r2SCAN meta-GGA run on HgSnBiSb (I212121) finished: density of states within about 0.2 eV of the Fermi energy = 0.073 states/eV per atom
optB88-vdW run on Pd5AgSe (P4/mmm) finished: mean atomic volume = 16.9 Å^3/atom
BEEF-vdW run on AlSn3Cu2 (Fmm2) finished: density of states within about 0.2 eV of the Fermi energy = 0.399 states/eV per atom
r2SCAN meta-GGA run on bismuth copper oxytelluride (P4/nmm) finished: bulk modulus B = 76 GPa
PET-OMAD-S (machine-learned potential) run on Ir4NiSi2 (R-3m), (0001) plane strained biaxially by +4.5% finished: mean atomic volume = 14.2 Å^3/atom
HSE06 hybrid DFT run on MoNiGa (P-62m), on the lattice of TaNiGa finished: calculated bandgap = 0.00 eV
HSE06 hybrid DFT run on Sr3GeO5 (P-43m), with the lattice vectors of Ba3GeO5 finished: calculated lowest direct bandgap = 3.480 eV
r2SCAN meta-GGA run on NaGaSTe (Cc) (remark: without LO-TO splitting) finished: highest Γ-point phonon frequency = 358 cm^-1
DFT (PBEsol) run on Al3PAsSb (Cm) finished: m_e* = 0.32 m_e
SCAN run on VTiSi (P4/nmm), with the lattice vectors of ZrTiSi finished: density of states within about 0.2 eV of the Fermi energy = 1.121 states/eV per atom
AK13 run on Cd3Zn3S5Se (P3m1) finished: directional harmonic mean hole mass ⟨1/m_h*⟩⁻¹ = 0.610 m_e
DFT (PBEsol) run on Cs4AuHCl2 (P2/m), +1% uniaxial strain along [010] finished: strain-induced change in total energy = 0.137 meV/atom, uniaxial stress (tension positive) = 0.110 GPa
DFT (PBEsol) run on FrYTe2 (P63/mmc) (remark: without LO-TO splitting) finished: highest Γ-point phonon frequency = 187 cm^-1
PET-OMAD-S (machine-learned potential) run on LiAsSe2 (R3m) finished: c11 = 89.35 GPa, c12 = 31.58 GPa, c13 = 19.18 GPa, c33 = 91.86 GPa, c44 = -3.89 GPa
r2SCAN meta-GGA run on RbNaAg2Se2 (P-3m1), with the lattice vectors of KNaAg2Se2 finished: calculated bandgap = 0.56 eV
WC run on silver aluminum ditelluride (P-4m2) finished: calculated bandgap = 0.53 eV [lab value: AgAlTe2 (I-42d): band gap 2.35 eV]